Simulation summary

Compound, Case, Theory, Lattice parameter a [Å], Unit-cell parameter c [Å], Density [g/cm³], Mean nearest-neighbor separation [Å], Minimum first-shell distance around Zn [Å], d_max from Zn to its first coordination shell [Å], measured
tetragonal Zn2TiO4, -0.75% (001) biaxial strain, hybrid DFT (HSE06), 5.969, 8.497, 5.324, 1.948, 1.976, 2.149, "unstrained Zn2TiO4 (P4322): a = 6.007, c = 8.415 Å (powder XRD); unstrained Zn2TiO4 (spinel, Fd-3m): density 5.12 g/cm³"